In the lab, NaO2 (Pnnm) shows a volume of 13.53 Å³/atom (diffraction). r2SCAN gives NaO2 [Pnma] a volume of 13.3 Å³/atom. r2SCAN+rVV10 predicts that Sb1 Te2 Zn3 [#36] has a volume of 27.8 Å³/atom. r2SCAN predicts that Er1 Ni1 Sc1 [#6] (remark: 4f moments left out) has a net magnetic moment of 0.00 μB/atom. r2SCAN predicts that B1 Co1(210) surface [#62] (ISPIN = 1) has a surface energy of 2.43 J/m2.